{"formula": "HfSSe", "case": "neutral Va_S center in a sheet, 36-atom cell", "xc": "DFT-PBE", "remark": "doubtful", "WF [eV]": 4.72}
{"formula": "WMo2CrN4", "sg": "P-3m1", "case": "(11-20) surface, 4.2 Å film", "xc": "DFT-PBE", "remark": "doubtful", "WF [eV]": 4.11}
{"formula": "hexagonal diamond Sn", "sg": "P63/mmc", "case": "(0001) surface, 18.9 Å film, hydrogen-capped", "xc": "DFT-r2SCAN", "WF [eV]": 4.47}
{"formula": "zinc-blende TaC", "case": "(110) surface plane, 10.1 Å film", "xc": "DFT-PBEsol", "WF [eV]": 4.09, "expt.": "TaC (Fm-3m): work function 3.7 eV (in vacuum, approximate)"}
{"formula": "α-Ti", "sg": "P63/mmc", "case": "(0001) surface, 11.5 Å film", "xc": "DFT-r2SCAN", "WF [eV]": 4.59, "expt.": "work function 4.45 eV (hcp, (0001) face)"}
{"formula": "4Hc-TaSe2", "sg": "P63mc", "case": "sheet, 4 layers", "xc": "DFT (LDA)", "WF [eV]": 5.71, "expt.": "TaSe2 (P63/mmc): work function 5.5 eV (film, 4 layers, in-situ ultraviolet photoemission)"}
{"formula": "RuCuAl4", "sg": "I422, tetragonal", "case": "(100) surface plane, 8.9 Å film", "xc": "DFT-PBEsol", "WF [eV]": 4.34}
{"formula": "B20 ReSi", "case": "(001) surface plane, 7.1 Å film", "xc": "DFT-PBEsol", "WF [eV]": 4.67}
{"formula": "PdNiGeSi", "case": "(100)-cut slab, about 8 Å thick (on the ordered crystal's own axes), with Zr for the outermost Ge", "xc": "DFT-PBEsol", "WF [eV]": 3.96}
{"formula": "CaPd2Ge2", "sg": "I4/mmm, tetragonal", "case": "(100) surface plane, 4.4 Å film", "xc": "DFT-PBE", "WF [eV]": 4.01}
{"formula": "TiNiAl4", "sg": "Amm2, orthorhombic", "case": "(010) surface plane, 3.9 Å film", "xc": "DFT-PBEsol", "WF [eV]": 4.30}
{"formula": "EuGe2-type BaSi2", "case": "(11-20) surface plane, 8.1 Å film", "xc": "DFT (LDA)", "WF [eV]": 3.47}